First-principles data

When Zn5S2SeTe2 (space group I-4m2) is calculated with PET-OMat-S+D3(BJ) (machine-learned potential), the elastic tensor component C$_{44}$ is 36.11 GPa, the Voigt-Reuss-Hill Poisson ratio ν$_{VRH}$ is 0.306, the longitudinal sound velocity v$_{l}$ (polycrystalline) is 4.322 km s⁻¹, the v$_{t}$ (polycrystal) is 2.283 km s⁻¹ and the Θ$_{D}$ (elastic) is 265.6 K.
When AsBiCa$_{2}$K$_{2}$ (space group P4mm) is calculated with MACE-MPA-0+D3(BJ) (machine-learned potential), the elastic tensor component C$_{44}$ is 9.30 GPa, the Voigt-Reuss-Hill Poisson ratio ν$_{VRH}$ is 0.289, the longitudinal sound velocity v$_{l}$ (polycrystalline) is 3.549 km s⁻¹, the v$_{t}$ (polycrystal) is 1.932 km s⁻¹ and the Θ$_{D}$ (elastic) is 196.7 K.
When tetragonal perovskite O$_{3}$PbTi is calculated with PET-OMAD-S (machine-learned potential), the elastic tensor component C$_{44}$ is 54.05 GPa, the Voigt-Reuss-Hill Poisson ratio ν$_{VRH}$ is 0.262, the longitudinal sound velocity v$_{l}$ (polycrystalline) is 4.080 km s⁻¹, the v$_{t}$ (polycrystal) is 2.318 km s⁻¹ and the Θ$_{D}$ (elastic) is 329.3 K. As measured, O3PbTi (P4mm) has a C44 of 69 GPa (tetragonal), a Poisson's ratio of 0.2 (perovskite, ceramic, approximate) and a Debye temperature of 337 K (polycrystal, calorimetric, specific heat).
We ran DFT (r2SCAN) on TiAg2 (space group P4/nmm) and found that its elastic tensor component C$_{44}$ is 47.84 GPa, its Voigt-Reuss-Hill Poisson ratio ν$_{VRH}$ is 0.353, its longitudinal sound velocity v$_{l}$ (polycrystalline) is 4.290 km s⁻¹, its v$_{t}$ (polycrystal) is 2.044 km s⁻¹ and its Θ$_{D}$ (elastic) is 265.0 K.
When AlBa$_{2}$Mg$_{3}$ (space group R-3m) is calculated with SevenNet-0 (machine-learned potential), the elastic tensor component C$_{44}$ is 13.04 GPa, the Voigt-Reuss-Hill Poisson ratio ν$_{VRH}$ is 0.290, the longitudinal sound velocity v$_{l}$ (polycrystalline) is 3.540 km s⁻¹, the v$_{t}$ (polycrystal) is 1.926 km s⁻¹ and the Θ$_{D}$ (elastic) is 203.4 K.
We ran SevenNet-0 (machine-learned potential) on AgCl$_{6}$NaPt (space group P312) and found that its elastic tensor component C$_{44}$ is 6.16 GPa, its Voigt-Reuss-Hill Poisson ratio ν$_{VRH}$ is 0.334, its longitudinal sound velocity v$_{l}$ (polycrystalline) is 2.589 km s⁻¹, its v$_{t}$ (polycrystal) is 1.294 km s⁻¹ and its Θ$_{D}$ (elastic) is 147.1 K.
We ran PET-OMat-S (machine-learned potential) on TiMoSiC3 (space group P3m1) and found that its elastic tensor component C$_{44}$ is 39.75 GPa, its Voigt-Reuss-Hill Poisson ratio ν$_{VRH}$ is 0.353, its longitudinal sound velocity v$_{l}$ (polycrystalline) is 7.510 km s⁻¹, its v$_{t}$ (polycrystal) is 3.574 km s⁻¹ and its Θ$_{D}$ (elastic) is 520.4 K.
When Al$_{7}$As$_{3}$P$_{4}$ (space group R3) is calculated with SevenNet-l3i5 (machine-learned potential), the elastic tensor component C$_{44}$ is 32.27 GPa, the highest zone-center phonon frequency of the computed cell is 408.4 cm⁻¹, the Voigt-Reuss-Hill Poisson ratio ν$_{VRH}$ is 0.300, the empirical-model Hv is 5.580 GPa, the longitudinal sound velocity v$_{l}$ (polycrystalline) is 6.650 km s⁻¹ and the v$_{t}$ (polycrystal) is 3.557 km s⁻¹.